Compound & Space group & System & Method & Remark & Result & experiment \\
\hline
MgAu$_2$AgAl$_2$ & P$\bar{3}$m1 & - & SevenNet-l3i5 (machine-learned potential) & without LO-TO splitting & highest phonon wavenumber at q = 0 (without LO–TO splitting) 225 cm^-1 & - \\
HfZr$_3$Pt$_2$ & P4mm & - & mBEEF & - & average DOS within approximately ±0.2 eV of the Fermi level 0.497 states/eV per atom & - \\
Sc4InAlN6 & Amm2 & - & DSH & - & calculated minimum direct band gap 2.143 eV & - \\
beta-BaHfP$_2$O$_8$ & - & - & DFT-HSE06 & - & calculated minimum direct band gap 6.330 eV & - \\
SrSnO$_3$ (strontium stannate) & Imma & [001], [100] shear strain component = +6.75% & DFT-r2SCAN & - & lowest zone-center optical phonon frequency (negative if imaginary) 30.72 cm^-1; ε$_∞$ (isotropic average) 3.985; polarization-averaged long-wavelength refractive index 1.996 & - \\
VNi & Cmmm & - & DFT (LDA) & - & average DOS within approximately ±0.2 eV of the Fermi level 1.258 states/eV per atom; avg. Fermi velocity v$_F$ 2.235 10⁵ m/s & - \\
ScCu$_4$In & F$\bar{4}$3m & - & LAK & - & average DOS within approximately ±0.2 eV of the Fermi level 0.096 states/eV per atom & - \\
Ga2Al2Te5Se & Cm & - & r2SCAN+D4 & doubtful: it includes the strain energy of another functional's geometry & formation energy per atom -0.5 eV per atom & - \\
LiZnN (lithium zinc nitride) & F$\bar{4}$3m & - & DD-r2SCANH & - & calculated energy gap 2.0 eV & band gap = 1.98 eV (photoacoustic spectroscopy) \\
AuSbS$_2$ & Pm & - & BEEF-vdW & - & CBM effective mass 0.38 m₀ & - \\
LaLuFe$_2$O$_6$ & R32 & - & DFT-HSE06 & - & calculated energy gap 2.0 eV & - \\
MgYAuGa & F$\bar{4}$3m & uniaxially strained by +2% along [110], zero transverse strain & TM & doubtful & average DOS within approximately ±0.2 eV of the Fermi level 0.340 states/eV per atom & - \\